Simulation summary

Pd5SnAs2 (Immm) by optB86b-vdW → density of states within about 0.2 eV of the Fermi level 0.502 states/eV per atom
monoclinic Zr2Pt2Se5Te3 (Pm), -0.8% uniaxial deformation along [100] by r2SCAN+rVV10 → density of states within about 0.4 eV of the Fermi level 0.218 states/eV per atom, energy relative to the unstrained cell 0.428 meV/atom, uniaxial stress, positive in tension -0.651 GPa
monoclinic C12H9NOS2 (P2_1/c), under an applied pressure of 1 GPa by rVV10 (remark: doubtful: the cell isn't fully relaxed) → volume 10.1 Å³/atom [experiment: C12H9NOS2 (P21/c) at ambient pressure: volume 11.04 Å³/atom (100 K, diffraction)]
NiCu2Mn2O6 (R3) by TM → largest spin moment on one atom 2.735 μB
orthorhombic CuNiO2 (Pmmm), +1% uniaxial deformation along [010] by optPBE-vdW → calculated band gap 0.00 eV [experiment: CuNiO2 (phase not stated): band gap 2.4 eV (sol-gel film on p-Si)]
cubic H8N2ClF (F-43m), under an applied pressure of 7.5 GPa by BEEF-vdW → electron effective mass 0.46 m_e
tetragonal MgIn2SiN4 (I-42m) by mBJ → electron effective mass 0.26 m_e
Ag2MnSiSe4 (I-4) by mBEEF → electron effective mass 0.23 m_e
orthorhombic ScInTe3 (Cmc2_1) by TASK → electron effective mass 0.47 m_e
Sc3Pd2GaSn3 (P-6) by TM → formation energy -0.78 eV/atom
HfTiRh6In4 (Amm2), -1% biaxial strain in the (001) plane by PBEsol → density of states within about 0.4 eV of the Fermi level 0.492 states/eV per atom, energy relative to the unstrained cell 2.608 meV/atom, mean in-plane stress, positive in tension -2.525 GPa
Hf9Pd11 (I4/m), at 4 GPa by r2SCAN → lattice constant a 10.18 Å, lattice constant c 6.728 Å, density 13.23 g/cm³, mean distance to the nearest neighbour 2.731 Å, mean distance from the Hf site to its first shell of neighbours 2.831 Å
BaSrGe4 (P2/m) by SevenNet-0 (machine-learned potential) → formation energy -0.54 eV/atom
orthorhombic BaNiPb2 (Cmcm), +1% uniaxial deformation along [100] by vdW-DF3-opt1 → density of states within about 0.2 eV of the Fermi level 0.706 states/eV per atom
rhombohedral Ga4B3Sb7 (R3) by r2SCAN → hole mass (harmonic mean over directions) 0.127 m_e
triclinic C7H6N4Se (P-1) by HSE06+D3(BJ) (remark: doubtful: it includes the strain energy of another functional's geometry) → formation energy 0.15 eV/atom
tetragonal Ni9AuSn2 (P4/mmm) by PBEsol → density of states within about 0.4 eV of the Fermi level 1.192 states/eV per atom, spin polarisation near the Fermi level -25.32 %, shear modulus (Hill average) 75.13 GPa, Young's modulus (Hill average) 199.8 GPa, elastic constant C11 258.0 GPa, elastic constant C12 165.8 GPa
monoclinic In2Hf2O7 (C2/m), in the unit cell of Ga2Hf2O7 by HSE06 → mean distance to the nearest neighbour 1.988 Å, mean distance from the In site to its 4 nearest neighbours 2.039 Å
V2S3 (R-3c) by rSCAN → density of states within about 0.2 eV of the Fermi level 0.619 states/eV per atom
Mg2Al2FeS6 (C2/m) by SCAN → magnetic moment 0.36 μB/atom
C6Cl4BrNO (P21) by r2SCAN+D3(BJ) → density 2.350 g/cm³, mean distance to the nearest neighbour 1.502 Å, lattice constant a 8.181 Å, lattice constant b 3.806 Å, lattice constant c 14.72 Å, β of the conventional cell 93.50 °
rhombohedral Ga2Al2B3Sb7 (R3m) by MACE-MPA-0 (machine-learned potential) → lowest optical phonon at the zone centre (negative if imaginary) 26.74 cm⁻¹
Ti2MnPt2CoAl2 (P-4m2) by HISS → density of states within about 0.2 eV of the Fermi level 0.045 states/eV per atom, spin polarisation near the Fermi level 94.79 %, largest spin moment on one atom 1.863 μB
tetragonal AgGa4AlSe8 (P-42m), in the unit cell of AgIn4AlSe8 by HSE06 → calculated band gap 1.14 eV
triclinic C8H7ClO2Ru (P-1), under an applied pressure of 4 GPa by r2SCAN+rVV10 → volume 9.4 Å³/atom
Cd4HgS4Te (Cm) by Stillinger-Weber (force field) (remark: without LO-TO splitting) → highest zone-center phonon 372 cm-1
CaBiTe2Br (C2/m) by HSE06 → calculated band gap 1.87 eV
LaCuSTe (R-3m) by PBEsol → calculated smallest direct gap 0.575 eV
monoclinic BF2 (P2_1/c), under an applied pressure of 1 GPa by HSE06+D3 → calculated smallest direct gap 6.886 eV
trigonal Zr3CrAl2C2 (P3m1) by PET-OMat-S (machine-learned potential) → lowest optical phonon at the zone centre (negative if imaginary) 72.99 cm⁻¹
trigonal Co2AgCuAl6 (P3m1), under an applied pressure of 6 GPa by PET-MAD-S 1.6 (machine-learned potential) → volume 14.0 Å³/atom
orthorhombic PbZn3Se3Te (Pmm2) by HSE06 → formation energy -0.64 eV/atom